Calculated properties

- L10 AuPd: MACE-MPA-0 (machine-learned potential) volume 16.8 Å³/atom
- BiScAl₂O₆ [I4̄2m]: MACE-MPA-0 (machine-learned potential) volume 10.4 Å³/atom
- cubic caesium lead bromide [Pm3̄m], ε_[111] = +1.6%, uniaxial: MACE-MPA-0 (machine-learned potential) energy relative to the unstrained cell 0.407 meV/atom, uniaxial stress, positive in tension 0.186 GPa
- B2 NbRu: PBE volume 15.9 Å³/atom [measured: volume 16.14 Å³/atom (diffraction)]
- titanium monosilicide [Fm3̄m]: PBE (remark: doubtful: it includes the strain energy of another functional's geometry) formation energy -0.44 eV/atom [measured: TiSi (orthorhombic, Pnma): formation enthalpy -39.2 kcal/mol]
- InGaS₃ [R32]: AM05 (remark: doubtful: it includes the strain energy of another functional's geometry) formation energy -0.48 eV/atom
- CaCu₅ [P6/mmm], ε_biax = -0.5% in the (112̄0) plane: PBEsol density of states within about 0.2 eV of the Fermi level 0.436 states/eV per atom, energy relative to the unstrained cell 0.666 meV/atom
- B3 zinc monoxide: PW91 calculated band gap 0.66 eV [measured: band gap 3.27 eV (zinc blende)]
- ZrTi3O8 [Cm], +1% biaxial strain in the (010) plane: PBEsol lattice constant a 10.66 Å, lattice constant b 3.805 Å, lattice constant c 7.726 Å, density 4.117 g/cm³, mean distance to the nearest neighbour 1.929 Å, shortest distance from Ti to its first shell of neighbours 1.882 Å
- AgBiV₄O₁₂ [P1̄], 5 GPa: SevenNet-0 (machine-learned potential) volume 12.2 Å³/atom
- Ti₂Ga [P6₃/mmc], ε_[112̄0] = +1%, uniaxial: PET-OMat-S (machine-learned potential) volume 16.3 Å³/atom [measured: unstrained Ti2Ga (P63/mmc): volume 16.15 Å³/atom (diffraction)]
- Al₃InSb₄ [P4̄3m]: PBE (remark: doubtful) static dielectric constant 15.4